DFT results

## Ni4La3B4C3 (I4/mmm)
r²SCAN results
mass density: 6.72 g/cm³
energy above the convex hull of competing phases: 41 meV/atom
crystal binding energy relative to isolated atoms: 6.00 eV atom⁻¹
D(EF): 0.34 per eV per atom

## potassium pertechnetate (Pnma)
derived from our DFT code (HSE06), and from the study of self-trapping (r²SCAN, with the carrier's self-interaction removed) results
computed band gap minus the self-trapped hole level depth: 2.71 eV

## Rh3Te (I4/mmm), (001) surface
RPBE results
ΔE_H (RPBE): 0.20 eV
CO adsorption energy (RPBE): -0.01 eV
RPBE adsorption energy difference ΔE_H − ΔE_CO: 0.22 eV

## Pt2NiB2 (R-3m), (10-11) surface plane, spin polarization neglected
GGA-PBE results
E_surf: 0.91 J m-2

## La6K2Te7 (Fm-3m), (100) surface plane
r²SCAN+rVV10 results
E_surf: 0.49 J m-2

## Rh3Ge7 (Im-3m)
r²SCAN results
volume: 16.3 Å3/atom

## BiTlCl6 (C2/m)
a fit to the RPA's screening (on r²SCAN's bands) results
inverse screening length: 1.19 Å⁻¹

## LaBaBrF4 (R3m)
a calculation of Ce³⁺'s light (PBEsol ΔSCF and a learned potential's force constants) results
width per band of the emission doublet of trivalent cerium at 300 K: 257 meV

## LiAlH4 (I41/a)
rev-vdW-DF2 results
volume: 8.9 Å3/atom
experimental value: LiAlH4 (P21/c): volume 11.47 Å³/atom (diffraction)

## Ni3Sb2Se2 (C2/m)
r²SCAN results
mass density: 7.66 g/cm³
energy above the convex hull of competing phases: 46 meV/atom
crystal binding energy relative to isolated atoms: 3.71 eV atom⁻¹
D(EF): 0.60 per eV per atom

## ErNa3Cl6 (Fddd), element: Na, temperature: 600, vacancies: 2
PET-OMat corrected by r²SCAN+rVV10, by classical dynamics results
base-10 logarithm of the sodium tracer diffusivity D* (or its upper bound) at 600 K and 2% vacancies on the Na sublattice, by MD using a DFT-corrected machine-learning potential: -5.54 cm²/s
log₁₀ σ_Na (ionic, 600 K, 2% of Na sites vacant, value or upper limit): -0.73 log₁₀ of S/cm
activation energy of sodium self-diffusion with 2% vacancies on the sodium sublattice from molecular dynamics with a DFT-corrected interatomic potential: 0.41 eV

## BaSrCdF6 (P3m1)
r²SCAN results
volume: 16.2 Å3/atom

## Zn2GeS4 (I-42m)
r²SCAN+rVV10 results
net spin moment: 0.00 μ_B/atom

## YPd (Cmcm)
LDA results
volume: 20.9 Å3/atom

## cuprous aluminum tetrachloride (I-4)
r²SCAN+rVV10 results
volume: 23.3 Å3/atom
experimental value: CuAlCl4 (Pna21): volume 25.06 Å³/atom (293 K, diffraction)

## Li2PbCl6 (P-31m), (0001) surface
HSE06, with the vacuum from r²SCAN+rVV10 results
ionization energy I from DFT-HSE06: 8.97 eV
depth of the HSE06 conduction band minimum below the vacuum level: 6.24 eV

## TiAsS (Immm)
GGA-PBE results
mass density: 5.06 g/cm³
energy above the convex hull of competing phases: 75 meV/atom
crystal binding energy relative to isolated atoms: 4.73 eV atom⁻¹
D(EF): 0.16 per eV per atom

## Hg3Te2IBr (C2/m)
r²SCAN+rVV10 results
volume: 33.1 Å3/atom
experimental value: Hg3Te2IBr (C2): volume 33.27 Å³/atom (diffraction)

## NpSbO (P4/nmm)
r²SCAN results
volume: 21.8 Å3/atom

## SrSi2O5 (Pmn21)
r²SCAN+rVV10 results
formation energy per atom: -3.19 eV atom⁻¹

## CHA zeolite SiO2 with 4 bridging S atoms
Our DFT code (rVV10) results
bulk modulus under uniform strain: 22.6 GPa
relative static permittivity εr(0): 3.36
magnitude of the H2O adsorption energy: 49.5 kJ mol⁻¹

## ThSi2 (P6/mmm), (10-10) surface
GGA-PBE results
E_surf: 0.97 J m-2

## Th3Yb2 (P-3m1), (0001) surface plane
r²SCAN+rVV10 results
WF: 3.12 eV

## +1.6%-strained Ga3InAs4
VASP (HSE06, coarse mesh) results
log10 of the direct hhe Auger coefficient: -27.92 cm⁶/s
energy of the lowest X or L valley above the Γ valley: 0.588 eV

## WC metal gate on 2.8 nm HfO2 over 0.4 nm SiO2 (cap plane: 3 Zr, oxygen plane: 1 N, contact plane: 2 Pt)
Our DFT code (LDA) results
threshold voltage: -0.103 V
log₁₀(J_gate): -4.70 A/cm²
channel sheet carrier density: 14.1 10¹²/cm²
effective work function: 4.10 eV
work of separation: 5.26 J m-2

## Cs3YF6 (Fm-3m)
r²SCAN results
volume: 24.5 Å3/atom
experimental value: Cs3YF6 (I4/mmm): volume 23.21 Å³/atom (diffraction)

## gallium(III) sulfide (Cmc21), (010) surface plane
r²SCAN+rVV10 results
depth of the valence band maximum below the vacuum level in semilocal DFT: 6.81 eV
EA (semi-local DFT): 4.73 eV

## ZrO2: monoclinic ZrO2 with 1 N, 1 Ti and 1 H added, and 1 Zr removed, in charge state −2, structure cc2f33
Our DFT code (PBEsol) results
energy change from the start: -2.41 eV

## Cu3AcCa3Si3 (P21/m), (100) surface plane
r²SCAN results
E_surf: 0.49 J m-2

## Al2Ga2AsSb3 on +1%-strained GaIn3P2As2 (cation first)
HSE06 with PBE spin-orbit shift and PBE potential alignment results
remark: positive if it keeps its carrier in the second material
valence band offset (VBO): -0.464 eV
ΔECB: 0.155 eV

## NbReO6 (R3)
r²SCAN+rVV10 results
volume: 13.0 Å3/atom

## TlPd2Te3 (R-3m)
r²SCAN+rVV10 results
mass density: 8.04 g/cm³
energy above the convex hull of competing phases: 26 meV/atom
crystal binding energy relative to isolated atoms: 3.50 eV atom⁻¹
D(EF): 0.02 per eV per atom